First-principles data

We ran DFT-PBEsol on ScY5N6 in C2/m and found that its lowest q = 0 optical phonon frequency ν_opt (minus sign if imaginary) is 103.7 cm-1.
When Al3GaYN5 in Imm2 is calculated with PBE0, the calculated min. direct gap is 4.015 eV.
When In3Al2Ga2P7 in Imm2 is calculated with SevenNet-0 (machine-learned potential), the volume is 23.0 A^3/atom.
When ordered Rb1.5K0.5Te in P-4m2 is calculated with WC, the E_f is -0.99 eV/atom.
We ran PET-MAD-S 1.6 (machine-learned potential) on WMo in Fd-3m and found that its E_f is 0.00 eV/atom.
As measured, Co2As2O7 (P-1) at ambient pressure has a volume of 11.81 Å³/atom (295 K, diffraction). We ran DFT (r2SCAN) on β-Co2As2O7 in C2/m (at 15 GPa) (remark: doubtful: the cells may be in different spin or electronic states, so their differences needn't come from the stated change) and found that its volume is 10.6 A^3/atom.
We ran DFT-PBEsol on Rh2Cr in Immm (remark: not the ground state; doubtful) and found that its E_f is -0.05 eV/atom.
When CdZnPb2Sb4 in I-4 is calculated with r2SCAN+SOC, the mean density of states in a window of roughly ±0.2 eV centred on EF is 0.098 states/eV per atom.
When ZrLi2K2Se4 in C2/m is calculated with DFT (LDA), the volume is 22.6 A^3/atom.
We ran DFT (r2SCAN) on ordered Rb0.5K0.5H in R3m and found that its volume is 24.5 A^3/atom.
When Ta2SrS5O in Cm (+2% uniaxial strain parallel to [001]) is calculated with DFT (r2SCAN), the volume is 22.6 A^3/atom.
When HgCd2MgSe4 in I-42m (+1.2% (001) biaxial strain) is calculated with DD-r2SCANH, the calculated band-gap energy is 1.83 eV.
We ran MACE-MPA-0 (machine-learned potential) on ThLi2Rb2O4 in C2/m (remark: without LO-TO splitting) and found that its highest-frequency Γ mode without LO–TO splitting is 538 cm-1.
In experiments on unstrained TiN (Fm-3m), the resistivity is 21.7 μΩ cm (bulk). In experiments on unstrained TiN (face-centred cubic, Fm-3m), the resistivity is 25 μΩ cm (298 K). When rock-salt TiN in Fm-3m (+2.4% biaxial strain in the (111) plane, other dimensions held) is calculated with DFT (r2SCAN), the phonon-limited in-plane resistivity ρab at 300 K is 22.64 μΩ cm, the phonon-limited electrical resistivity ρc at 300 K is 21.51 μΩ cm, the electron-phonon mass enhancement parameter λ is 0.894 and the 300 K electron mean free path is 2.912 nm.
We ran MS-B86bl on CsZnI3 in Cmc21 (remark: doubtful) and found that its directional harmonic mean hole mass ⟨1/mh*⟩⁻¹ is 0.891 m_e.
When ordered NbAs0.75P0.25 in C2 is calculated with vdW-DF3-opt1 (remark: doubtful: it includes the strain energy of another functional's geometry), the formation energy referenced to the I41md phases of NbAs and NbP is 10.74 meV atom⁻¹.
When Al4Ga3InP8 in R3m is calculated with DFT (r2SCAN) (remark: without LO-TO splitting), the highest-frequency Γ mode without LO–TO splitting is 479 cm-1.
When ScSbO4 in Cmmm is calculated with GW (G₀W₀@r2SCAN), the calculated band-gap energy is 3.78 eV.
We ran DFT (r2SCAN) on Al2Ga2ScN5 in R3m (-1% (0001) biaxial strain) and found that its lowest q = 0 optical phonon frequency ν_opt (minus sign if imaginary) is 59.68 cm-1.
When WNb2 in I4/mmm is calculated with DFT (LDA), the mean density of states in a window of roughly ±0.2 eV centred on EF is 0.900 states/eV per atom and the mean Fermi speed is 5.621 10⁵ m/s.
In the lab, ZnSe (F-43m) shows a volume of 22.76 Å³/atom (diffraction). When ZnSe in P3m1 is calculated with DFT (r2SCAN), the volume is 22.7 A^3/atom.
When In2Al4N3As3 in P3m1 is calculated with MACE-MPA-0 (machine-learned potential), the volume is 18.2 A^3/atom.
We ran hybrid DFT (HSE06) on Mg4CdS4Se in R3m and found that its calculated band-gap energy is 2.64 eV.
We ran hybrid DFT (HSE06) on AlNiRuTa in F-43m (remark: without LO-TO splitting) and found that its highest-frequency Γ mode without LO–TO splitting is 295 cm-1.